Relaxed structures from a DFT study of Cd on Zr's site in HfZrO4 (Cmmm)

They can include metastable forms and reference structures, such as a clean host or a free molecule. Learned potentials proposed many of the starting structures, and made any amorphous part.

A periodic cell (CdHf24O96Zr23, charge +1, atomic moments summing to 0.9 μB), relaxed in r2SCAN with forces of up to 0.20 eV/Å left:
144
Lattice="-13.71 0 0 -6.855 -6.8707 9.7154 -6.855 6.8707 9.7154" pbc="T T T"
Zr -3.459 -0.022 1.653
Cd -10.022 0.192 1.721
O -15.787 -0.003 3.225
Hf -13.659 -0.013 3.24
O -11.66 -0.074 3.313
Hf -6.827 -0.011 3.255
O -4.747 -0.021 3.254
O -8.812 -0.116 3.467
Zr -10.317 -0.017 4.832
O -10.298 2.112 4.83
O -3.426 2.098 4.815
Zr -13.717 3.428 4.846
Zr -13.722 -3.422 4.866
Zr -6.854 -3.423 4.866
O -10.301 -2.169 4.883
O -17.131 -2.137 4.867
O -13.743 -1.327 4.874
O -6.772 -1.342 4.887
Zr -17.1 -0.02 4.857
O -13.712 1.323 4.855
O -6.807 1.327 4.869
Hf -17.149 3.441 6.385
Hf -17.144 -3.472 6.472
O -15.061 -3.468 6.479
O -5.51 -3.466 6.475
O -12.362 -3.428 6.478
O -8.2 -3.448 6.494
O -15.783 0.006 6.484
Hf -13.704 0.011 6.482
O -11.632 -0.014 6.506
O -8.929 -0.022 6.494
Hf -6.853 -0.004 6.472
O -4.757 0.006 6.475
O -15.061 3.434 6.457
O -12.372 3.426 6.475
Hf -10.296 3.393 6.473
O -8.216 3.419 6.451
O -5.518 3.448 6.472
Hf -10.282 -3.398 6.564
O -17.138 2.099 8.019
O -17.098 4.737 7.991
O -13.685 -5.547 8.078
O -17.174 -4.788 8.137
O -10.29 -4.77 8.114
Zr -13.705 -3.433 8.098
Zr -6.841 -3.438 8.104
O -17.133 -2.112 8.056
O -10.279 -2.113 8.138
O -13.723 -1.317 8.101
O -6.828 -1.331 8.102
Zr -17.139 -0.046 8.075
Zr -10.268 0.01 8.083
O -13.723 1.339 8.102
O -6.862 1.317 8.093
O -10.282 2.11 8.101
Zr -6.904 3.417 8.066
Zr -13.719 3.45 8.079
O -10.289 4.747 8.085
O -6.869 5.533 8.107
O -13.675 5.552 8.064
O -6.757 -5.58 8.153
Hf -17.143 3.351 9.527
Hf -10.283 -3.455 9.739
O -8.195 -3.467 9.717
O -19.213 -3.384 9.707
Hf -17.137 -3.376 9.726
O -15.058 -3.418 9.701
O -12.366 -3.445 9.722
Hf -20.559 -0.004 9.711
Hf -13.704 0.007 9.714
O -11.628 0.008 9.714
O -8.922 0.002 9.711
O -18.472 0.06 9.71
O -15.798 0.064 9.712
O -19.231 3.344 9.672
O -12.386 3.435 9.712
Hf -10.301 3.435 9.715
O -8.212 3.438 9.715
O -15.101 3.511 9.723
O -18.488 6.296 9.691
Hf -7.014 6.844 9.736
Hf -13.702 6.868 9.711
O -11.625 6.861 9.716
O -8.975 6.858 9.71
O -18.031 5.256 10.473
O -20.495 -5.569 11.297
O -13.748 -5.556 11.341
O -10.287 -4.78 11.327
O -17.171 -4.591 11.318
Zr -20.544 -3.436 11.329
Zr -13.725 -3.434 11.329
O -10.275 -2.116 11.325
O -17.132 -2.01 11.336
O -20.542 -1.321 11.332
O -13.727 -1.315 11.335
Zr -10.267 0.002 11.303
Zr -17.14 0.068 11.322
O -20.559 1.324 11.333
O -13.725 1.337 11.334
O -10.286 2.111 11.329
O -17.138 2.3 11.321
Zr -20.581 3.425 11.335
Zr -13.722 3.445 11.333
O -10.293 4.748 11.335
O -20.64 5.532 11.329
O -13.693 5.549 11.334
O -21.906 -3.451 12.931
Hf -10.279 -3.453 12.919
Hf -17.144 -3.407 12.941
O -12.365 -3.438 12.934
O -22.639 0.005 12.941
Hf -13.705 0.005 12.949
O -11.63 0.008 12.924
O -15.787 0.077 12.945
O -21.909 3.413 12.95
O -12.38 3.423 12.949
Hf -10.29 3.427 12.95
O -19.193 3.48 12.941
O -15.107 3.494 12.945
O -19.221 -3.408 12.957
O -15.06 -3.419 12.956
Hf -20.555 0 12.951
O -18.456 0.076 12.964
Hf -17.152 3.258 13.16
O -10.285 -2.113 14.522
Zr -10.31 -0.001 14.519
Zr -13.702 -3.445 14.557
O -17.134 -2.114 14.595
O -20.541 -1.321 14.56
O -13.708 -1.314 14.572
Zr -17.083 -0.079 14.578
O -20.54 1.334 14.559
O -13.704 1.325 14.579
O -10.291 2.098 14.562
O -17.128 2.063 14.67
O -22.607 0 16.126
Hf -20.511 0.01 16.17
O -18.459 -0.007 16.167
O -15.767 0 16.219
Hf -13.666 0.002 16.196
O -11.596 -0.016 16.184
Zr -23.817 -0.011 17.72
Zr -17.178 -0.017 17.797
O -22.589 -0.056 19.312

A periodic cell (CdHf12O48Zr11, charge +1, net moment 1 μB), relaxed in HSE06 with forces of up to 0.28 eV/Å left:
72
Lattice="6.855 -6.8707 0 -6.855 -6.8707 0 0 0 -9.7154" pbc="T T T"
O -1.373 -10.263 -9.689
O 1.319 -10.256 -9.713
Hf 3.415 -10.246 -9.701
O -4.746 -7.445 -9.675
Hf 0.016 -6.873 -9.71
Hf 6.677 -6.882 -9.683
O 2.112 -6.818 -9.71
O 4.716 -6.807 -9.713
O -4.337 -8.435 -8.918
O 0.049 -12.412 -8.12
Zr 0.011 -10.297 -8.086
O 3.424 -8.88 -8.084
O 0.043 -8.194 -8.082
Zr 3.384 -6.837 -8.058
O -0.028 -5.546 -8.073
O -3.475 -4.581 -8.104
O 3.42 -4.619 -8.104
Zr -0.015 -3.441 -8.092
O -0.092 -1.332 -8.087
Cd -3.07 -6.621 -7.978
O -1.381 -10.267 -6.492
O 1.317 -10.283 -6.462
Hf 3.414 -10.274 -6.474
Hf -6.789 -6.871 -6.467
O 4.773 -6.794 -6.489
O -1.335 -3.437 -6.468
O 1.366 -3.399 -6.494
O -4.783 -6.911 -6.423
Hf 0.053 -6.885 -6.438
O 2.158 -6.811 -6.431
Hf 3.42 -3.642 -6.299
O -1.942 -6.961 -6.225
O -3.442 -9.026 -4.889
Zr -3.483 -6.887 -4.917
O -3.443 -4.77 -4.882
Zr -0.011 -3.426 -4.851
O 0.001 -12.406 -4.837
Zr -0.005 -10.301 -4.843
O 3.448 -8.99 -4.808
O 0.109 -8.218 -4.821
Zr 3.551 -6.958 -4.833
O 0.085 -5.518 -4.842
O 3.446 -4.818 -4.782
O -0.026 -1.321 -4.829
O -2.035 -6.885 -3.266
O 2.142 -6.866 -3.258
O -1.338 -10.303 -3.226
O 1.33 -10.345 -3.225
Hf -3.435 -10.237 -3.239
Hf -6.795 -6.858 -3.208
O -4.718 -6.897 -3.2
Hf 0.072 -6.856 -3.249
O 4.799 -6.862 -3.185
Hf -3.44 -3.512 -3.232
O -1.348 -3.48 -3.241
O 1.334 -3.402 -3.231
O -3.388 -8.99 -1.652
O 3.429 -8.977 -1.657
Zr -3.227 -6.871 -1.705
O 3.418 -4.772 -1.662
Zr 0.005 -10.288 -1.614
O 0.065 -8.201 -1.63
Zr 3.383 -6.927 -1.645
O 0.023 -5.541 -1.627
O -3.462 -4.794 -1.561
Zr -0.024 -3.444 -1.625
O -0.01 -1.329 -1.585
O 0.073 -12.421 -1.546
O -2.016 -6.917 -0.108
Hf 3.417 -3.545 -0.139
O 1.323 -3.521 -0.018
O -1.343 -3.413 -0.001

A periodic cell (CdHf12O48Zr11), relaxed in HSE06 with forces of up to 0.27 eV/Å left:
72
Lattice="6.855 -6.8707 0 -6.855 -6.8707 0 0 0 -9.7154" pbc="T T T"
O -1.388 -10.253 -9.694
O 1.304 -10.256 -9.707
Hf 3.401 -10.237 -9.695
O -4.729 -7.41 -9.704
Hf 0.041 -6.877 -9.713
O 2.143 -6.817 -9.701
O 4.774 -6.848 -9.709
O -1.361 -3.415 -9.714
Hf -0.065 -0.075 -9.692
O -4.085 -8.452 -8.894
O 0.049 -12.43 -8.125
Zr -0.013 -10.317 -8.096
O 3.422 -8.882 -8.073
O 0.025 -8.205 -8.09
Zr 3.447 -6.826 -8.072
O -0.016 -5.554 -8.07
O -3.481 -4.592 -8.107
O 3.423 -4.599 -8.106
Zr -0.016 -3.459 -8.106
O -0.061 -1.355 -8.068
Cd -3.103 -6.677 -7.993
O -1.392 -10.256 -6.494
O 1.303 -10.296 -6.469
Hf 3.405 -10.292 -6.48
Hf -6.776 -6.875 -6.463
Hf 0.053 -6.892 -6.452
O 2.16 -6.813 -6.459
O 4.782 -6.797 -6.477
O -1.346 -3.455 -6.472
O 1.348 -3.404 -6.491
O -4.789 -6.897 -6.359
Hf 3.4 -3.598 -6.312
O -1.938 -6.937 -6.219
O -3.442 -9.023 -4.871
Zr -3.454 -6.878 -4.883
O -3.452 -4.758 -4.869
Zr -0.027 -3.437 -4.858
O -0.01 -12.403 -4.843
Zr -0.012 -10.308 -4.847
O 3.433 -8.983 -4.817
O 0.113 -8.223 -4.825
Zr 3.508 -6.952 -4.842
O 0.092 -5.529 -4.842
O 3.427 -4.807 -4.821
O -0.043 -1.331 -4.827
O -1.366 -3.503 -3.253
Hf -3.451 -10.277 -3.221
O -1.344 -10.327 -3.228
O 1.312 -10.343 -3.227
Hf -6.802 -6.864 -3.216
O -4.739 -6.877 -3.205
O -2.045 -6.875 -3.222
Hf 0.048 -6.869 -3.241
O 2.144 -6.863 -3.242
O 4.792 -6.823 -3.208
Hf -3.46 -3.491 -3.223
O 1.317 -3.411 -3.238
O -3.378 -8.978 -1.704
O 3.426 -8.957 -1.655
Zr -0.019 -10.304 -1.605
O 0.082 -8.217 -1.627
Zr -3.292 -6.866 -1.638
Zr 3.423 -6.884 -1.63
O 0.055 -5.55 -1.641
O -3.49 -4.769 -1.563
O 3.401 -4.743 -1.626
Zr -0.043 -3.464 -1.631
O -0.066 -1.351 -1.633
O 0.1 -12.438 -1.536
O -1.964 -6.828 -0.155
Hf 3.362 -3.43 -0.092
O 1.274 -3.557 -0.037

A periodic cell (CdHf12O48Zr11, charge -1, net moment 1 μB), relaxed in HSE06 with forces of up to 0.15 eV/Å left:
72
Lattice="6.855 -6.8707 0 -6.855 -6.8707 0 0 0 -9.7154" pbc="T T T"
Hf -3.425 -10.301 -9.704
Hf -3.425 -3.441 -9.703
O -0.002 -12.412 -8.098
Zr 0.003 -10.306 -8.099
O -3.425 -9.085 -8.099
O 3.43 -8.946 -8.098
O 0.006 -8.199 -8.098
Cd -3.425 -6.87 -8.098
Zr 3.429 -6.87 -8.098
O 0.007 -5.541 -8.098
O 3.429 -4.794 -8.098
O -3.426 -4.656 -8.098
Zr 0.002 -3.435 -8.099
O -0.002 -1.329 -8.099
Hf -3.425 -10.299 -6.493
O -1.324 -10.318 -6.476
O 1.329 -10.293 -6.476
Hf 0.016 -6.87 -6.479
O 2.1 -6.87 -6.475
O 4.758 -6.87 -6.475
Hf 6.839 -6.871 -6.48
Hf -3.425 -3.44 -6.493
O -1.324 -3.423 -6.475
O 1.329 -3.447 -6.476
O -4.815 -6.872 -6.379
O -2.036 -6.871 -6.378
O -0.015 -12.408 -4.857
Zr 0.003 -10.305 -4.859
O -3.426 -8.987 -4.859
O 0.02 -8.202 -4.855
Zr -3.423 -6.87 -4.868
Zr 3.428 -6.87 -4.853
O 0.021 -5.538 -4.855
O -3.426 -4.754 -4.859
Zr 0.003 -3.435 -4.858
O -0.015 -1.332 -4.856
O 3.429 -8.964 -4.845
O 3.43 -4.777 -4.845
O -1.33 -10.293 -3.24
O 1.335 -10.318 -3.24
Hf 3.43 -10.298 -3.24
Hf -6.843 -6.871 -3.241
O -4.77 -6.87 -3.24
O -2.081 -6.871 -3.241
Hf -0.008 -6.87 -3.239
O 2.092 -6.87 -3.24
O 4.767 -6.87 -3.241
O -1.331 -3.448 -3.241
O 1.335 -3.422 -3.24
Hf 3.43 -3.442 -3.24
O -0.016 -12.408 -1.626
Zr 0.002 -10.306 -1.621
O -3.425 -8.987 -1.621
O 3.43 -8.964 -1.635
O 0.019 -8.204 -1.624
Zr -3.427 -6.87 -1.611
Zr 3.431 -6.871 -1.627
O 0.019 -5.537 -1.624
O -3.425 -4.754 -1.621
O 3.43 -4.777 -1.635
Zr 0.001 -3.435 -1.622
O -0.016 -1.333 -1.625
O -4.814 -6.871 -0.103
O -2.035 -6.869 -0.101
O -1.325 -10.319 -0.005
O 1.329 -10.294 -0.005
Hf 0.019 -6.87 -0.001
O 2.101 -6.87 -0.005
O 4.76 -6.87 -0.005
Hf 6.843 -6.87 -0.002
O -1.325 -3.422 -0.005
O 1.329 -3.447 -0.005

A periodic cell (CdHf12O48Zr11, charge -2), relaxed in HSE06 with forces of up to 0.15 eV/Å left:
72
Lattice="6.855 -6.8707 0 -6.855 -6.8707 0 0 0 -9.7154" pbc="T T T"
Hf -3.425 -10.284 -9.701
Hf -3.424 -3.441 -9.699
O -0.002 -12.404 -8.098
Zr 0.003 -10.302 -8.096
O -3.416 -9.076 -8.096
O 3.432 -8.947 -8.095
O 0.01 -8.201 -8.096
Cd -3.431 -6.866 -8.096
Zr 3.427 -6.865 -8.097
O 0.013 -5.533 -8.097
O 3.427 -4.784 -8.097
O -3.427 -4.657 -8.098
Zr 0.003 -3.432 -8.095
O -0.011 -1.33 -8.095
Hf -3.424 -10.289 -6.492
O -1.324 -10.309 -6.474
O 1.331 -10.299 -6.474
Hf -6.835 -6.868 -6.471
Hf -0.018 -6.867 -6.47
O 2.103 -6.868 -6.474
O 4.755 -6.863 -6.475
Hf -3.423 -3.447 -6.493
O -1.325 -3.432 -6.474
O 1.331 -3.431 -6.475
O -4.854 -6.869 -6.31
O -1.998 -6.863 -6.311
Zr 0.003 -10.304 -4.857
O -3.423 -8.994 -4.854
Zr -3.425 -6.868 -4.889
Zr 3.431 -6.866 -4.859
O -3.427 -4.74 -4.854
Zr 0.005 -3.431 -4.858
O -0.054 -12.396 -4.843
O 3.431 -8.965 -4.848
O 0.057 -8.21 -4.843
O 0.061 -5.524 -4.843
O 3.429 -4.769 -4.847
O -0.057 -1.339 -4.843
Hf -3.423 -10.308 -3.238
O -1.33 -10.278 -3.239
O 1.337 -10.328 -3.239
Hf 3.432 -10.297 -3.24
Hf -6.839 -6.867 -3.239
O -4.779 -6.867 -3.238
O -2.072 -6.865 -3.239
Hf -0.01 -6.866 -3.239
O 2.1 -6.867 -3.239
O 4.759 -6.865 -3.238
O -1.329 -3.46 -3.239
O 1.336 -3.404 -3.239
O -0.05 -12.396 -1.633
Zr 0.003 -10.303 -1.621
O -3.42 -8.994 -1.625
O 3.431 -8.965 -1.631
O 0.058 -8.209 -1.635
Zr -3.426 -6.866 -1.59
Zr 3.43 -6.865 -1.618
O 0.06 -5.524 -1.634
O 3.429 -4.768 -1.629
O -3.427 -4.739 -1.621
Zr 0.005 -3.431 -1.621
O -0.059 -1.339 -1.636
O -4.853 -6.88 -0.168
O -1.999 -6.865 -0.167
O -1.324 -10.308 -0.003
O 1.33 -10.296 -0.003
Hf -6.835 -6.87 -0.006
Hf -0.018 -6.867 -0.007
O 2.103 -6.869 -0.003
O 4.756 -6.866 -0.003
O -1.324 -3.43 -0.003
O 1.33 -3.43 -0.002

A periodic cell (CdHf12O48Zr11, charge -1, net moment 1 μB), relaxed in HSE06:
72
Lattice="6.855 -6.8707 0 -6.855 -6.8707 0 0 0 -9.7154" pbc="T T T"
Hf -3.425 -10.302 -9.694
O 1.33 -10.287 -9.713
Hf 3.43 -10.302 -9.694
O 4.701 -6.867 -9.712
Hf 6.69 -6.866 -9.711
O 1.33 -3.446 -9.712
O 0.003 -12.41 -8.118
Zr 0.005 -10.294 -8.093
O -3.437 -9.07 -8.101
O 3.42 -8.946 -8.091
O 0.015 -8.196 -8.093
Cd -3.328 -6.867 -8.077
Zr 3.359 -6.867 -8.069
O 0.016 -5.537 -8.093
O 3.418 -4.788 -8.091
O -3.44 -4.665 -8.102
Zr 0.004 -3.439 -8.093
O -0.001 -1.324 -8.117
Hf -3.433 -10.286 -6.49
O -1.33 -10.309 -6.478
O 1.324 -10.305 -6.467
Hf -6.831 -6.867 -6.473
Hf -0.001 -6.867 -6.461
O 4.76 -6.866 -6.498
Hf -3.433 -3.449 -6.49
O -1.33 -3.427 -6.477
O 1.323 -3.428 -6.467
O -4.845 -6.867 -6.352
O 2.114 -6.867 -6.439
O -1.981 -6.866 -6.298
Zr -0.012 -10.305 -4.853
O -3.424 -8.988 -4.854
Zr -3.45 -6.867 -4.929
Zr 3.498 -6.867 -4.857
O -3.425 -4.746 -4.853
Zr -0.012 -3.429 -4.853
O -0.047 -12.405 -4.838
O 3.442 -8.968 -4.837
O 0.065 -8.212 -4.842
O 0.066 -5.521 -4.841
O 3.441 -4.766 -4.836
O -0.048 -1.328 -4.839
O -2.036 -6.867 -3.278
Hf 0.049 -6.867 -3.253
O 2.119 -6.868 -3.26
O -1.338 -10.272 -3.222
O 1.331 -10.334 -3.239
Hf 3.421 -10.297 -3.241
Hf -6.809 -6.867 -3.227
O -4.748 -6.867 -3.241
O 4.781 -6.867 -3.209
O -1.338 -3.462 -3.222
O 1.331 -3.399 -3.239
Hf 3.421 -3.436 -3.241
Zr -3.278 -6.866 -1.707
O -0.017 -12.406 -1.599
Zr 0.01 -10.292 -1.616
O -3.461 -8.96 -1.598
O 3.425 -8.967 -1.632
O 0.059 -8.204 -1.637
Zr 3.389 -6.867 -1.637
O 0.06 -5.53 -1.638
O -3.461 -4.773 -1.599
O 3.424 -4.767 -1.632
Zr 0.011 -3.441 -1.615
O -0.016 -1.327 -1.598
O -4.859 -6.872 -0.159
O -2.001 -6.865 -0.167
O -1.328 -10.309 -0.004
Hf -0.009 -6.866 -0.002
O 2.09 -6.867 -0.007
O -1.328 -3.426 -0.004

A periodic cell (CdHf12O48Zr11, charge +2), relaxed in HSE06 with forces of up to 0.22 eV/Å left:
72
Lattice="6.855 -6.8707 0 -6.855 -6.8707 0 0 0 -9.7154" pbc="T T T"
O -1.277 -10.285 -9.699
Hf 3.438 -10.279 -9.69
O 1.367 -10.231 -9.706
O -4.833 -7.592 -9.686
Hf 0.008 -6.86 -9.7
Hf 6.689 -6.871 -9.689
O 2.113 -6.848 -9.711
O 4.716 -6.752 -9.71
O -1.295 -3.439 -9.71
O 1.465 -3.069 -9.647
O -4.633 -8.826 -9.085
O 0.096 -12.401 -8.128
Zr 0.082 -10.281 -8.072
O 3.466 -8.903 -8.072
O 0.049 -8.179 -8.072
Zr 3.381 -6.864 -8.06
O 0.02 -5.495 -8.095
O -3.44 -4.601 -8.083
O 3.389 -4.611 -8.132
O -0.154 -1.323 -8.072
Cd -3.227 -6.7 -8.031
Zr -0.155 -3.417 -7.986
O -1.379 -10.269 -6.52
Hf 3.39 -10.292 -6.453
Hf -6.807 -6.847 -6.465
O 4.764 -6.76 -6.486
O 1.353 -3.377 -6.503
O 1.322 -10.268 -6.437
O -4.792 -6.974 -6.43
Hf 0.031 -6.856 -6.438
O 2.145 -6.815 -6.437
O -1.342 -3.431 -6.399
O -1.968 -6.927 -6.282
Hf 3.421 -3.65 -6.321
O -3.419 -9.045 -4.894
Zr -3.463 -6.897 -4.927
O -3.455 -4.787 -4.873
O 0.011 -12.38 -4.845
Zr -0.052 -10.271 -4.847
O 3.453 -9.003 -4.798
O 0.079 -8.185 -4.813
Zr 3.528 -6.965 -4.835
O 0.089 -5.491 -4.832
O 3.422 -4.811 -4.788
Zr 0.075 -3.396 -4.837
O -0.036 -1.305 -4.828
O 1.342 -10.323 -3.255
O -1.319 -10.316 -3.203
Hf -3.421 -10.25 -3.239
O -4.726 -6.938 -3.206
O -2.044 -6.876 -3.236
O 2.135 -6.88 -3.249
Hf -6.809 -6.827 -3.219
Hf 0.067 -6.821 -3.233
O 4.791 -6.838 -3.2
Hf -3.454 -3.531 -3.236
O -1.338 -3.484 -3.249
O 1.339 -3.361 -3.192
O 3.473 -9.01 -1.651
Zr -3.266 -6.912 -1.69
O 3.413 -4.807 -1.68
Zr -0.119 -3.383 -1.696
Zr 0.093 -10.266 -1.633
O -3.311 -9.033 -1.628
O 0.074 -8.179 -1.628
Zr 3.391 -6.966 -1.646
O 0.086 -5.473 -1.576
O -3.465 -4.814 -1.552
O -0.112 -1.315 -1.614
O 0.127 -12.408 -1.539
Hf -3.221 -10.496 -0.17
O -2.035 -6.949 -0.091

A periodic cell (CdHf12O48Zr11, charge +2), relaxed in DD-RSH-CAM with forces of up to 0.27 eV/Å left:
72
Lattice="6.855 -6.8707 0 -6.855 -6.8707 0 0 0 -9.7154" pbc="T T T"
O -1.271 -10.287 -9.701
Hf 3.44 -10.275 -9.692
O 1.363 -10.243 -9.705
O -4.832 -7.596 -9.697
Hf 0.005 -6.861 -9.7
Hf 6.683 -6.882 -9.689
O 2.115 -6.843 -9.712
O 4.71 -6.773 -9.708
O -1.283 -3.429 -9.707
O 1.476 -3.037 -9.635
O -4.624 -8.819 -9.103
O 0.08 -12.407 -8.129
Zr 0.081 -10.285 -8.07
O 3.456 -8.902 -8.074
O 0.043 -8.181 -8.073
Zr 3.378 -6.871 -8.06
O 0.016 -5.497 -8.095
O -3.426 -4.585 -8.084
O 3.398 -4.602 -8.132
O -0.139 -1.323 -8.067
Cd -3.238 -6.682 -8.032
Zr -0.149 -3.418 -7.982
O -1.371 -10.277 -6.513
Hf 3.391 -10.289 -6.453
Hf -6.81 -6.847 -6.463
O 4.754 -6.773 -6.482
O 1.351 -3.39 -6.496
O 1.319 -10.275 -6.441
O -4.793 -6.951 -6.414
Hf 0.024 -6.858 -6.438
O 2.144 -6.815 -6.441
O -1.336 -3.424 -6.405
O -1.975 -6.921 -6.284
Hf 3.425 -3.654 -6.317
O -3.422 -9.049 -4.894
Zr -3.459 -6.895 -4.926
O -3.449 -4.778 -4.871
O 0.003 -12.384 -4.841
Zr -0.045 -10.276 -4.845
O 3.448 -9.003 -4.8
O 0.078 -8.186 -4.816
Zr 3.52 -6.964 -4.835
O 0.084 -5.496 -4.83
O 3.427 -4.813 -4.789
Zr 0.073 -3.4 -4.84
O -0.028 -1.308 -4.828
O 1.34 -10.328 -3.251
Hf -3.417 -10.254 -3.242
O -1.313 -10.313 -3.207
O -4.722 -6.928 -3.207
O -2.048 -6.88 -3.234
O 2.136 -6.88 -3.244
Hf -6.809 -6.831 -3.22
Hf 0.067 -6.827 -3.233
O 4.782 -6.847 -3.204
Hf -3.454 -3.526 -3.235
O -1.332 -3.476 -3.245
O 1.335 -3.369 -3.194
Zr -3.263 -6.912 -1.692
O 3.421 -4.801 -1.673
Zr -0.12 -3.383 -1.699
Zr 0.093 -10.27 -1.632
O -3.308 -9.036 -1.636
O 3.465 -9.007 -1.649
O 0.075 -8.181 -1.625
Zr 3.393 -6.962 -1.646
O 0.078 -5.477 -1.579
O -3.453 -4.807 -1.555
O -0.113 -1.316 -1.617
O 0.111 -12.416 -1.539
Hf -3.215 -10.488 -0.169
O -2.039 -6.941 -0.097

A periodic cell (CdHf12O48Zr11, charge +1, net moment 1 μB), relaxed in DD-RSH-CAM with forces of up to 0.20 eV/Å left:
72
Lattice="6.855 -6.8707 0 -6.855 -6.8707 0 0 0 -9.7154" pbc="T T T"
O -1.372 -10.265 -9.691
O 1.316 -10.261 -9.712
Hf 3.416 -10.241 -9.699
O -4.738 -7.425 -9.682
Hf 0.02 -6.875 -9.711
Hf 6.67 -6.89 -9.684
O 2.119 -6.821 -9.708
O 4.711 -6.816 -9.71
O -4.341 -8.407 -8.941
O 0.042 -12.419 -8.12
Zr 0.01 -10.3 -8.089
O 3.422 -8.877 -8.08
O 0.032 -8.196 -8.082
Zr 3.387 -6.843 -8.057
O -0.031 -5.551 -8.074
O -3.471 -4.568 -8.101
O 3.422 -4.607 -8.108
Zr -0.019 -3.449 -8.091
O -0.08 -1.333 -8.086
Cd -3.067 -6.609 -7.984
O -1.375 -10.278 -6.489
O 1.311 -10.285 -6.464
Hf 3.413 -10.271 -6.47
Hf -6.788 -6.872 -6.465
O 4.768 -6.794 -6.482
O -1.329 -3.433 -6.465
O 1.361 -3.406 -6.494
O -4.782 -6.904 -6.41
Hf 0.049 -6.886 -6.438
O 2.158 -6.809 -6.436
Hf 3.419 -3.643 -6.306
O -1.949 -6.953 -6.228
O -3.443 -9.036 -4.886
Zr -3.477 -6.883 -4.919
O -3.444 -4.762 -4.877
O -0.002 -12.409 -4.834
Zr 0.002 -10.302 -4.841
O 3.445 -8.989 -4.81
O 0.107 -8.216 -4.823
Zr 3.541 -6.956 -4.833
O 0.086 -5.524 -4.838
O 3.444 -4.812 -4.783
Zr -0.009 -3.43 -4.85
O -0.022 -1.322 -4.829
O -2.039 -6.888 -3.262
O 2.145 -6.871 -3.252
O -1.332 -10.303 -3.226
O 1.324 -10.348 -3.222
Hf -3.436 -10.243 -3.23
Hf -6.798 -6.865 -3.208
O -4.717 -6.894 -3.204
Hf 0.071 -6.861 -3.247
O 4.793 -6.865 -3.192
Hf -3.438 -3.507 -3.233
O -1.341 -3.479 -3.239
O 1.328 -3.4 -3.228
O -3.383 -8.991 -1.653
O 3.426 -8.979 -1.654
Zr -3.225 -6.868 -1.709
O 3.423 -4.776 -1.658
Zr 0.007 -10.289 -1.61
O 0.066 -8.203 -1.626
Zr 3.387 -6.93 -1.645
O 0.031 -5.545 -1.627
O -3.457 -4.786 -1.562
Zr -0.022 -3.45 -1.619
O -0.015 -1.33 -1.586
O 0.071 -12.428 -1.546
O -2.014 -6.907 -0.12
Hf 3.415 -3.549 -0.149
O 1.321 -3.517 -0.015
O -1.339 -3.414 0.001

A periodic cell (CdHf12O48Zr11), relaxed in DD-RSH-CAM with forces of up to 0.11 eV/Å left:
72
Lattice="6.855 -6.8707 0 -6.855 -6.8707 0 0 0 -9.7154" pbc="T T T"
O -1.38 -10.255 -9.693
O 1.303 -10.264 -9.707
Hf 3.409 -10.238 -9.696
O 4.769 -6.856 -9.707
O 2.146 -6.825 -9.703
O -1.352 -3.415 -9.713
Hf -0.069 -0.081 -9.691
O -4.081 -8.434 -8.928
O 0.044 -12.433 -8.126
Zr -0.013 -10.317 -8.095
O 3.424 -8.879 -8.074
O 0.021 -8.202 -8.086
Zr 3.439 -6.831 -8.07
O -0.01 -5.559 -8.07
O -3.467 -4.582 -8.104
O 3.424 -4.586 -8.107
Zr -0.013 -3.462 -8.102
O -0.052 -1.356 -8.068
Cd -3.13 -6.669 -8.004
O -1.381 -10.272 -6.488
O 1.303 -10.296 -6.469
Hf 3.41 -10.29 -6.477
Hf -6.787 -6.874 -6.463
O 2.16 -6.818 -6.457
O 4.766 -6.803 -6.472
O -1.337 -3.449 -6.471
O 1.347 -3.415 -6.485
Hf 0.044 -6.89 -6.445
O -4.801 -6.887 -6.344
Hf 3.405 -3.605 -6.309
O -1.948 -6.924 -6.231
O -3.438 -9.028 -4.869
Zr -3.453 -6.877 -4.889
O -3.447 -4.752 -4.867
Zr -0.024 -3.437 -4.853
O -0.017 -12.407 -4.841
Zr -0.005 -10.311 -4.842
O 3.432 -8.986 -4.818
O 0.1 -8.223 -4.825
Zr 3.502 -6.956 -4.835
O 0.085 -5.532 -4.837
O 3.428 -4.81 -4.811
O -0.039 -1.329 -4.83
O -1.358 -3.493 -3.251
Hf -3.444 -10.276 -3.216
O -1.337 -10.329 -3.229
O 1.312 -10.343 -3.223
Hf -6.802 -6.866 -3.216
O -4.736 -6.873 -3.21
O -2.05 -6.874 -3.225
Hf 0.048 -6.872 -3.24
O 2.143 -6.866 -3.237
O 4.785 -6.834 -3.208
Hf -3.454 -3.492 -3.224
O 1.318 -3.412 -3.237
O -3.373 -8.976 -1.707
O 3.424 -8.96 -1.651
Zr -0.018 -10.303 -1.604
O 0.074 -8.217 -1.627
Zr -3.291 -6.866 -1.643
Zr 3.422 -6.886 -1.633
O 0.058 -5.551 -1.642
O -3.481 -4.761 -1.565
O 3.399 -4.742 -1.622
Zr -0.037 -3.467 -1.63
O -0.061 -1.351 -1.631
O 0.083 -12.442 -1.539
O -1.966 -6.819 -0.164
Hf 3.362 -3.425 -0.098
O -4.721 -7.408 -0.006
Hf 0.037 -6.878 0
O 1.273 -3.547 -0.036
